vdW-DF3-opt1 run on trigonal CaNa₂Se₂ (P3̄m1) (remark: doubtful: it includes the strain energy of another functional's geometry) finished: formation enthalpy = -1.5 eV/atom
PBEsol run on orthorhombic FeCo₂Ru₅ (Cmmm) (remark: not the ground state) finished: D(E) averaged from about 0.2 eV below to about 0.2 eV above E_F = 1.205 states/eV per atom, spin polarization ratio near the Fermi energy = 3.93 %, largest atomic spin magnetic moment = 1.726 μB
r2SCAN run on Sc5Co (C2/m), -1% biaxial strain in the (001) plane finished: V/N = 21 Å3/atom
PBEsol run on Ta2O5 (C2/m) finished: hole effective mass m_h* harmonically averaged over directions = 1.252 m₀
HSE06 run on rhombohedral Cd₃MnS₂Se₂ (R3̄m) finished: magnetic moment = 0.6 μ_B/atom
r2SCAN+D4 run on rhombohedral MgHg₃S₄ (R3m), biaxially strained by +2.4% in the (0001) plane, cell otherwise fixed finished: calculated min. direct gap = 0.271 eV
BLYP run on orthorhombic K₂PtI₃Br (Amm2) (remark: doubtful: it includes the strain energy of another functional's geometry) finished: formation enthalpy = -1.1 eV/atom
PBEsol run on CoGa2Al6 (P-62m) finished: V/N = 16 Å3/atom
HSE06 run on La3FeO6 (Cmc21) finished: largest atomic spin magnetic moment = 4.043 μB, median photon energy hν for optical transitions = 10.70 eV
HSE06 run on monoclinic AgSnBi (Cm) finished: D(E) averaged from about 0.2 eV below to about 0.2 eV above E_F = 0.219 states/eV per atom, average v_F = 6.461 10⁵ m/s
PBEsol run on monoclinic La₂ScInO₆ (P2₁/c), under 6 GPa finished: electron effective mass m* = 0.65 m₀
SevenNet-0 (machine-learned potential) run on tetragonal KCaTi₂O₆ (P4/mmm) finished: V/N = 12 Å3/atom
r2SCAN run on monoclinic Sn₂Ta₂O₇ (C2/m) finished: V/N = 14 Å3/atom [experiment: Sn2Ta2O7 (Fd-3m): volume 13.04 Å³/atom (diffraction)]
LDA run on tetragonal GeSnO₂Br₂ (P4mm) finished: D(E) averaged from about 0.2 eV below to about 0.2 eV above E_F = 0.528 states/eV per atom
r2SCAN+rVV10 run on WIrCu (I4mm) finished: V/N = 14 Å3/atom
rVV10 run on monoclinic MgZn₂Cl₆ (C2/m), -1.5% (001) biaxial strain finished: calculated min. direct gap = 4.033 eV
PBEsol run on cubic carbon (C) (Fd3̄m) finished: V/N = 6 Å3/atom [experiment: volume 5.67 Å³/atom (293 K, diffraction)]
MACE-MPA-0 (machine-learned potential) run on rhombohedral Ba₂LuBiO₆ (R3̄) finished: formation enthalpy = -2.6 eV/atom
PET-MAD-S 1.6 (machine-learned potential) run on Cd4ZnS5 (R3m), +2.4% biaxial strain in the (0001) plane finished: strain energy E_s = 8.388 meV per atom, half-trace of the in-plane stress tensor (compression negative) = 2.265 GPa
r2SCAN+SOC run on blue gold (AuIn₂), shear strain of +5.4% between the [001] and [110] directions (remark: doubtful) finished: strain energy E_s = 4.925 meV per atom
SCAN0 run on tetragonal LiAg₂TaSe₄ (I4̄), -1.5% uniaxial deformation along [100] finished: calculated min. direct gap = 3.406 eV
MEAM (force field) run on orthorhombic TiNi₂ (Immm) (remark: doubtful: it relaxed to a cell whose proportions differ from the given one's by over 8%; without LO-TO splitting) finished: highest optical phonon frequency at Γ = 277 1/cm
PBEsol run on Sc6SnGeO4 (C2/m) finished: V/N = 14 Å3/atom
HSE06+BSE run on La2ScAlO6 (I4/m) finished: optical reflectivity at a wavelength of 589 nm = 13.09 %, refractive index at 589 nm = 2.134